MgCdAt4 in I-4 (3 + 3 superlattice) was studied in r²SCAN, where its volume equals 46.3 Å^3/atom. Within HSE, monoclinic Ag1 Al1 Cu1 Ga1 Se2 Te2 in C2 (1:1 superlattice) is found to have a volume of 26.2 Å^3/atom. Within GGA-PBEsol, orthorhombic Fe1 Mn1 Si1 V1 in Pmm2 (2:2 superlattice) (remark: doubtful) is found to have a volume of 11.4 Å^3/atom. hcp Nb was studied in GGA-PBEsol, where its volume equals 18.0 Å^3/atom. Experiment gives Nb (Im-3m) a volume of 17.98 Å³/atom (diffraction). cubic Hf1 Ni1 Pd1 Zn1 in F$\bar{4}$3m was studied in MACE-MPA-0 (machine-learned potential), where its volume equals 15.3 Å^3/atom. Within r²SCAN, tetragonal Co2 Hf1 Mn2 Zn1 in P$\bar{4}$m2 (2:2 superlattice) (remark: doubtful) is found to have a volume of 13.9 Å^3/atom. tetragonal Mg1 Se2 Sn1 in P4/mmm (1:1 superlattice) was studied in PET-OMat-S (machine-learned potential), where its volume equals 24.8 Å^3/atom. Within GGA-PBEsol, Pt2Ag5Au5 in Pmma (2 + 2 superlattice) is found to have a volume of 16.4 Å^3/atom. Within r²SCAN, Nb2NiPt in P2/m (4 + 4 superlattice) is found to have a volume of 15.2 Å^3/atom. orthorhombic Co1 Pt1 Ru1 V1 in Pmmm was studied in MACE-MPA-0 (machine-learned potential), where its volume equals 13.3 Å^3/atom. Within HSE, chalcopyrite AgGaS2 in I-42d is found to have a volume of 21.7 Å^3/atom. Experimentally, it has a volume of 21.15 Å³/atom (diffraction). tetragonal Al2 Cu2 Rh1 in P4/m (1:1 superlattice) was studied in BEEF-vdW, where its volume equals 13.5 Å^3/atom. hexagonal Ag2 Cu1 In4 Ni1 in P$\bar{6}$m2 (2:2 superlattice) was studied in GGA-PBEsol, where its volume equals 18.2 Å^3/atom. Within HSE, orthorhombic S1 Se1 Sn1 in I2$_1$2$_1$2$_1$ (1:1 superlattice) (remark: doubtful: two programs disagree under PBEsol) is found to have a volume of 31.7 Å^3/atom. Within GGA-PBEsol, rhombohedral Co3 Ir3 Ti2 in R$\bar{3}$m (1:1 superlattice) is found to have a volume of 12.8 Å^3/atom. trigonal Cr1 Mn1 S4 in P$\bar{3}$m1 (2:2 superlattice) was studied in rev-vdW-DF2, where its volume equals 16.1 Å^3/atom.